Computed values

According to r2SCAN meta-GGA, In2GaAlS6 [P-6m2] (at 1 GPa) has a cell volume per atom of 20.7 Å³ per atom.

At the PET-OMat-S (machine-learned potential) level, tetragonal CoLaAsO [P4/nmm] (pressure: 4 GPa) shows a cell volume per atom of 16.4 Å³ per atom.

According to DFT (PBEsol), tetragonal Ta2RuFePb4O12 [I4/mmm] (uniaxial [100] strain of -2%) has a cell volume per atom of 12.7 Å³ per atom.

At the LAK level, cubic GaScLa2O6 [Fm-3m] shows a cell volume per atom of 12.8 Å³ per atom.

At the r2SCAN+rVV10 level, cubic Ni3Ru5 [Im-3m] (remark: doubtful) shows a cell volume per atom of 12.6 Å³ per atom.

At the vdW-DF-cx level, tetragonal MoWSe6 [P4mm] (remark: doubtful: it relaxed to a cell whose proportions differ from the given one's by over 8%) shows a cell volume per atom of 33.3 Å³ per atom.

At the DFT-LDA level, rhombohedral NiPt2PdSi2 [R-3m] shows a cell volume per atom of 14.5 Å³ per atom.

At the DFT-LDA level, InVO4 [Cmmm] shows a cell volume per atom of 11.0 Å³ per atom. When InVO4 (Cmcm) is measured, the volume is 13.53 Å³/atom (diffraction).

According to DFT (PBE), orthorhombic SnHfPb2O6 [Pmm2] (biaxially strained by +3.6% in the (001) plane) has a cell volume per atom of 15.3 Å³ per atom.

At the DFT (PBEsol) level, SrHfO3 [P4mm] shows a cell volume per atom of 14.0 Å³ per atom.

According to DFT-LDA, parkerite-type Bi2Pd3Se2 (biaxially strained by +2% in the (100) plane) has a cell volume per atom of 21.4 Å³ per atom.

According to DFT (PBE), rhombohedral WTi [R-3m] has a cell volume per atom of 16.6 Å³ per atom.

According to r2SCAN+rVV10, cubic SnPdCuAg [F-43m] has a cell volume per atom of 16.0 Å³ per atom.

At the PET-MAD-S 1.6 (machine-learned potential) level, cubic SnTe shows a cell volume per atom of 32.6 Å³ per atom. When it is measured, the volume is 31.11 Å³/atom (diffraction).

At the PBE+D3(BJ) level, tetragonal TaScYKO6 [P4mm] shows a cell volume per atom of 13.0 Å³ per atom.

At the GFN1-xTB (tight binding) level, ZrTi4N5 [I4/m] (+1.2% uniaxial strain along [100]) shows a cell volume per atom of 9.4 Å³ per atom.

According to DFT-LDA, rhombohedral Cd2PI [R3m] has a cell volume per atom of 30.0 Å³ per atom.

According to PBE+U, GdRh3Hg3Ge4 [P-6m2] has a cell volume per atom of 18.9 Å³ per atom.

At the DFT (PBEsol) level, orthorhombic SnPb [F222] (biaxially strained by -1% in the (100) plane) shows a cell volume per atom of 28.8 Å³ per atom.

At the rigid-ion Morse (force field) level, CaSrTi2O6 [P4mm] (-1.5% biaxial strain in the (001) plane) (remark: doubtful) shows a cell volume per atom of 11.6 Å³ per atom.

According to PET-OMat-S (machine-learned potential), monoclinic CuRhCo6Ta4 [Cm] has a cell volume per atom of 13.2 Å³ per atom.

According to PBE+U, NiV3O6F2 [Amm2] has a cell volume per atom of 10.9 Å³ per atom.

At the r2SCAN meta-GGA level, tetragonal GaPt6Sb [P4/mmm] shows a cell volume per atom of 15.8 Å³ per atom.

According to MACE-MPA-0 (machine-learned potential), orthorhombic Zr2LaKO6 [Pmm2] (pressure: 4 GPa) has a cell volume per atom of 14.3 Å³ per atom.